DFT (PBEsol) run on CdCN2 (space group R-3m) finished: volume = 13.1 Å³ per atom [expt.: volume = 13.10 Å³/atom (diffraction)]
DFT (PBEsol) run on As2S2Te (space group I4_1md) finished: formation enthalpy = 0.15 eV atom⁻¹
DFT (PBE) run on rocksalt ScS (space group Fm-3m) finished: calculated density = 3.603 g/cc, ⟨dNN⟩ = 2.608 Å, lattice parameter a = 5.217 Å, mean bond length between the Sc site and its 6 nearest neighbours = 2.608 Å [expt.: density = 3.66 g/cm³ (NaCl type, 298 K), a = 5.19 Å (NaCl type, 298 K)]
DFT (PBEsol) run on RhCo (space group Fd-3m) (remark: doubtful: it includes the strain energy of another functional's geometry) finished: ΔE vs. R-3m order = -12.12 meV/atom
DFT (PBEsol) run on ordered ZnS0.5Se0.5 (space group Cm), sheared by +5.4% between the [001] and [010] axes finished: directional harmonic mean hole mass ⟨1/mh*⟩⁻¹ = 0.342 m_e, E(ε) − E(0) = 5.621 meV/atom, τ_shear = 1.602 GPa
r2SCAN meta-GGA run on TiO2-II, uniaxial strain ∥ [010]: -3% (remark: doubtful) finished: CBM effective mass = 2.03 m_e [expt.: unstrained TiO2 (anatase, I41/amd): electron mass = 1 m_e (approximate)]
PBE0+D3(BJ) run on CaSrTi2O6 (space group Pmm2), fixed CaSrHf2O6 cell finished: theoretical band gap = 4.37 eV
DFT (PBEsol) run on Sn2GeSi3N8 (space group Pm), -3% isotropic strain within the (001) plane finished: d_max from Sn to its first coordination shell = 2.088 Å, strain perpendicular to the (001) plane = 2.179 %
DFT (PBE) run on GeC (space group Pm), +1% [100] uniaxial strain, lateral dimensions fixed finished: mean density of states in a window of roughly ±0.2 eV centred on EF = 0.234 states/eV per atom
LDA (VWN) run on Ti3C2Si (space group P63/mmc) finished: mean density of states in a window of roughly ±0.4 eV centred on EF = 0.313 states/eV per atom
DFT (PBE) run on EuNi2As2 (space group I4/mmm), -1.6% isotropic strain within the (001) plane finished: volume = 16.9 Å³ per atom
AM05 run on MgIn (space group P4/mmm), -1% biaxial strain in the (110) plane finished: volume = 22.4 Å³ per atom [expt.: unstrained MgIn (P4/mmm): volume = 23.03 Å³/atom (diffraction)]
DFT (PBEsol) run on ordered PbS0.5Se0.5, two-dimensional (2D) nanosheet (remark: doubtful) finished: ionization potential (IP) = 4.30 eV
PBE+D3(BJ) run on TiSnS4 (space group P3m1), at 2 GPa finished: theoretical min. direct gap = 0.440 eV
DFT (PBE) run on YAu (space group Pm-3m), fixed YCu cell finished: mean density of states in a window of roughly ±0.2 eV centred on EF = 0.619 states/eV per atom, mean carrier speed at the Fermi energy = 6.150 10⁵ m/s, ħω_p (directional average) = 5.640 eV, product of resistivity and electron mean free path, averaged over directions = 10.79 10⁻¹⁶ Ω m²
AM05 run on Ti3N2O3 (space group Cmc2_1), (001) in-plane biaxial strain of +2.4%, no out-of-plane cell relaxation finished: CBM effective mass = 1.68 m_e
r2SCAN meta-GGA run on Sc4AsN3 (space group Cm), fixed In4AsN3 cell finished: ⟨dNN⟩ = 2.133 Å, mean first-shell distance ⟨R⟩ for the Sc site = 2.243 Å
rSCAN run on ScPb2SbO6 (space group P4/mmm), P4/mmm order with 33% unlike pairs (remark: doubtful: it includes the strain energy of another functional's geometry) finished: ΔE vs. Fm-3m order = 71.43 meV/atom
PET-OMat-S (machine-learned potential) run on ZrFe6Si6 (space group P6/mmm) finished: volume = 12.3 Å³ per atom
r2SCAN meta-GGA run on TaVO5 (space group I4mm) finished: theoretical band gap = 0.45 eV
DFT (PBEsol) run on TiNbO4 (space group Cmmm), -2% isotropic strain within the (100) plane finished: d_max from Ti to its first coordination shell = 1.964 Å, strain perpendicular to the (100) plane = 0.732 %
r2SCAN+D3(BJ) run on Ga3ScO6 (space group R3) finished: theoretical band gap = 4.21 eV
LAK run on Ba3Ti2SnO9 (space group Cmm2) (remark: doubtful: it includes the strain energy of another functional's geometry) finished: formation enthalpy = -3.15 eV atom⁻¹
DFT (PBE) run on Nd4FeGa12 (space group Im-3m) finished: volume = 19.9 Å³ per atom